Calculations on HgCd₂S₂Se in No. 156 with vdW-DF-cx yield a volume of 26.9 Å³ per atom.
With HSE06 hybrid DFT, we obtain for a two-dimensional structure of AlPN₂ a theoretical lowest direct band-gap energy E_dir of 3.295 eV.
Calculations on Li6MoO6 in R-3 with DFT (PBEsol) yield a heat of formation of -2.01 eV/atom.
Calculations on BaZnOS in Cmcm with HSE06@PBE yield a theoretical lowest direct band-gap energy E_dir of 3.662 eV.
Calculations on zincblende AlP in No. 216 (+2.4% axial strain in the [110] direction) with DFT-LDA yield a volume of 20.3 Å³ per atom.
Calculations on ordered PdSi₀.₂₅Ge₀.₇₅ in No. 11 with DFT (PBE) yield an average DOS within approximately ±0.4 eV of the Fermi level of 0.284 states/eV per atom.
Calculations on Nb4C2PS in P-6m2 (-2.4% biaxial strain in the (0001) plane) with SevenNet-l3i5 (machine-learned potential) yield a volume of 13.6 Å³ per atom.
Calculations on 2H-SiC in No. 186 with r2SCAN meta-GGA yield a heat of formation of -0.35 eV/atom. Measurements on SiC (F-43m) find a formation enthalpy of -73.1 kJ/mol (give or take 0.033, at 298 K).
Calculations on a two-dimensional structure of SnSe₂ (under an in-plane biaxial strain of +3%) with r2SCAN meta-GGA yield an ionisation energy of 6.61 eV.
Calculations on a sheet of InS (-1.5% uniaxial strain in its plane, at right angles to a shortest lattice vector) with DFT-LDA (remark: doubtful) yield a directional harmonic mean hole mass ⟨1/mh*⟩⁻¹ of 4.107 m0.
With r2SCAN meta-GGA, we obtain for HfNb₅CN₅ in No. 156 a volume of 11.0 Å³ per atom.
Calculations on ordered Cd₀.₇₅Zn₀.₂₅S in No. 156 ((0001) in-plane biaxial strain of -2.4%) with DFT (PBE) yield a theoretical band gap Eg of 1.27 eV.
Calculations on HfZrS2Se2 in Pm (+0.8% uniaxial strain along [010]) with DFT-LDA yield a theoretical band gap Eg of 0.33 eV.
With PET-OMat-S (machine-learned potential), we obtain for InSb in P4/mmm a volume of 30.2 Å³ per atom. As measured, InSb (F-43m) has a volume of 33.98 Å³/atom (diffraction).
Calculations on SrMgS2 in R-3m (+1% uniaxial strain along [11-20]) with DFT (PBE) yield a min. optical phonon freq. at Γ (imag. as negative) of 125.0 cm⁻¹.
With DFT (PBE), we obtain for Na3OI in Pm-3m (-2.4% biaxial strain in the (001) plane) a calculated density of 3.413 g/cc, a ⟨dNN⟩ of 2.523 angstrom, a minimum first-shell distance around Na of 2.313 angstrom, a longest Na bond length in the first coordination shell of 2.409 angstrom and a (001) out-of-plane strain of 1.694 %.
Calculations on fluorite-type SnO₂ in No. 225 with DFT (PBEsol) yield a heat of formation of -1.51 eV/atom. In experiments on SnO2 (P42/mnm), the formation enthalpy is -577.6 kJ/mol, or -1.995 eV/atom (298 K).
With AM05, we obtain for a two-dimensional structure of Hg₂MoO₄ an E_vac − E_CBM of 4.18 eV.
Calculations on CuPt-type In₀.₅Al₀.₅P ((0001) in-plane biaxial strain of -4.5%) with HSE06@PBE yield a theoretical lowest direct band-gap energy E_dir of 1.964 eV. As measured, In0.5Al0.5P (alloy, F-43m) has a smallest direct gap of 2.61 eV (film, 6e+17 carriers per cm³, p-type cladding layer in laser structure, photoreflectance).
Calculations on MnP-type RhGe (+2.4% axial strain in the [100] direction) with PET-OMAD-S (machine-learned potential) yield a strain energy of 4.084 meV per atom and a longitudinal stress in uniaxial tension (+) or compression (−) of 3.729 GPa.
Calculations on GaB4N4P in R3m with PET-OMat-S (machine-learned potential) yield a min. optical phonon freq. at Γ (imag. as negative) of 150.0 cm⁻¹.
Calculations on AuCu₅I₆ in No. 156 ((112̄0) in-plane biaxial strain of +1%) with GFN1-xTB (tight binding) yield a strain energy of 1.417 meV per atom and a mean in-plane stress σ∥ (positive = tensile) of 0.741 GPa.
Calculations on wurtzite ZnS with optB88-vdW (remark: without LO-TO splitting) yield a maximum zone-center phonon frequency (no LO-TO splitting) of 331 cm⁻¹. Measurements on ZnS (F-43m) find a highest zone-centre phonon of 276.9 cm⁻¹ (inelastic neutron scattering at room temperature).
With HSE06@PBE, we obtain for ordered Ge₀.₅Si₀.₅O₂ in No. 12 a theoretical band gap Eg of 4.95 eV.
Calculations on Rb2HgF4 in I4/mmm (at 2 GPa) with DFT (PBEsol) yield a volume of 19.6 Å³ per atom.
Calculations on ZnSnO₂ in No. 129 with HSE06@PBE yield a theoretical band gap Eg of 1.90 eV.
Calculations on a two-dimensional structure of InBiPCl with DFT (PBEsol) yield a unit-cell parameter a of 3.968 angstrom, a ⟨dNN⟩ of 2.742 angstrom and a thickness t measured between outermost atomic centres of 4.747 angstrom.
With r2SCAN+rVV10, we obtain for ordered Ga₀.₂₅Al₀.₇₅N in No. 8 (Cm ordering) (remark: doubtful: it includes the strain energy of another functional's geometry) a total energy minus that of the Pm configuration in which 38% of pairs are unlike of 0.753 meV per atom.
Calculations on InGaAl₃As₅ in No. 160 with HSEsol yield a theoretical band gap Eg of 1.04 eV.
Calculations on CrTaN₂ in No. 123 with DFT (PBE) yield a volume of 10.0 Å³ per atom.
With DFT (PBEsol), we obtain for TiWGe in No. 189 a heat of formation of -0.31 eV/atom.
Calculations on ZrOSe in No. 216 with MACE-MPA-0 (machine-learned potential) yield a heat of formation of -1.47 eV/atom.